First-principles data

compound  space group  system  functional  volume [Å3/atom]  experimental value
Ce₂Al₂GeSi  #44  under uniaxial strain of -1% in the [001] direction  DFT (PBE)  21.9  -
zincblende BaS  -  -  DFT (PBEsol)  42.0  BaS (Fm-3m): volume = 32.58 Å³/atom (diffraction)